First-principles data

Ti2CuAl (space group P4/mmm) | DFT-PBEsol | resistivity at 300 K 28.9 μΩ cm
ZnCu (space group Pm-3m, cubic), in the unit cell of AuZn | DFT-PBEsol | density of states within about 0.2 eV of the Fermi level 0.280 states/eV per atom | mean Fermi velocity 13.10 10⁵ m/s | shear modulus (Hill average) 14.62 GPa | Young's modulus (Hill average) 38.54 GPa | elastic constant C11 37.90 GPa | elastic constant C12 33.99 GPa [lab value: unstrained ZnCu (Pm-3m): shear modulus 36.9 GPa (298 K, Hill average of single-crystal elastic constants, ultrasonic), C12 109.7 GPa (298 K, adiabatic); unstrained ZnCu (bcc): Young's modulus 98.067 GPa (polycrystal); unstrained ZnCu (Pm-3m): C11 140 GPa (0 K, ultrasonic pulse-echo down to 4.2 K)]
baddeleyite (ZrO2) | DFT-PBEsol | volume 11.6 Å³/atom [lab value: volume 11.74 Å³/atom (diffraction)]
1T-NbTe2 (space group P-3m1, trigonal) | DFT-PBEsol | density of states within about 0.2 eV of the Fermi level 0.655 states/eV per atom | shear modulus (Hill average) 30.00 GPa | Young's modulus (Hill average) 72.23 GPa | elastic constant C11 121.5 GPa | elastic constant C12 26.41 GPa | elastic constant C13 20.98 GPa
antifluorite Li2Se (space group Fm-3m, cubic) | PET-OMAD-S (machine-learned potential) | shear modulus (Hill average) 23.86 GPa | Young's modulus (Hill average) 57.94 GPa | elastic constant C11 63.38 GPa | elastic constant C12 18.98 GPa | elastic constant C44 25.04 GPa | Poisson's ratio (Hill average) 0.214
AgInSn (space group R3m) | DFT-r2SCAN | formation energy 0.13 eV/atom
AlNb2C MAX phase, +3.6% strain along the [0001] axis, no transverse cell relaxation | DFT-PBEsol | resistivity from phonons at 300 K (in the basal plane) 13.39 μΩ cm | resistivity from phonons at 300 K (along c) 62.73 μΩ cm | electron-phonon coupling constant λ 0.347 | electrons' mean free path at 300 K 7.797 nm [lab value: unstrained AlNb2C (P63/mmc): resistivity 29 μΩ cm (300 K), resistivity 39 μΩ cm (295 K)]
LaMgBN (space group P4/nmm) | DFT-r2SCAN | theoretical band gap 0.00 eV
GaScY2N4 (space group R-3m, rhombohedral) | PET-OMAD-S (machine-learned potential) | elastic constant C44 73.83 GPa | Poisson's ratio (Hill average) 0.324 | longitudinal speed of sound in a polycrystal 6.830 km/s | transverse speed of sound in a polycrystal 3.483 km/s | elastic Debye temperature 504.2 K
L12 Cu3Au | DFT-PBEsol | density of states within about 0.2 eV of the Fermi level 0.293 states/eV per atom | mean Fermi velocity 8.555 10⁵ m/s | shear modulus (Hill average) 56.27 GPa | Young's modulus (Hill average) 152.1 GPa | elastic constant C11 215.4 GPa | elastic constant C12 149.0 GPa [lab value: C11 190.7 GPa (fcc, single crystal, ordered), C12 135 GPa (L1_2, single crystal, 298 K); Cu3Au (fcc, Fm-3m): Young's modulus 114.74 GPa (polycrystal)]
RuCu2Al (space group P-3m1) | DFT-PBEsol | formation energy 0.10 eV/atom
α-Bi, pressure: 4 GPa | DFT-PBEsol | shear modulus (Hill average) 22.21 GPa | Young's modulus (Hill average) 59.45 GPa | elastic constant C11 101.7 GPa | elastic constant C12 44.25 GPa | elastic constant C13 49.03 GPa | elastic constant C33 70.48 GPa [lab value: Bi (R-3m) at ambient pressure: shear modulus 12.2 GPa (polycrystal, cast block, average over directions, torsion), C13 24.7 GPa (single crystal, 295 K); Bi (rhombohedral, R-3m) at ambient pressure: Young's modulus 32 GPa; Bi (trigonal, R-3m) at ambient pressure: C11 62.3 GPa (single crystal, 298 K), C12 24.9 GPa (single crystal, 298 K, adiabatic), C33 37 GPa (single crystal, 298 K)]
TiNbMoRu (space group F-43m) | DFT-PBE | volume 15.7 Å³/atom
CaCN2 (space group R-3m, rhombohedral), (0001)-plane biaxial strain: -0.75% | PET-MAD-S 1.6 (machine-learned potential) | volume 14.5 Å³/atom [lab value: unstrained CaCN2 (R-3m): volume 14.54 Å³/atom (diffraction)]
GaP, (001)-plane biaxial strain: -1.5% | DFT-PBEsol (remark: without LO-TO splitting) | highest zone-center phonon 365 cm-1 [lab value: unstrained GaP (F-43m): highest zone-centre phonon 364.8 cm⁻¹ (far-infrared ellipsometry)]
cubic CdF2 | HSE06@PBE | theoretical band gap 5.14 eV [lab value: band gap 8.0 eV (cubic fluorite)]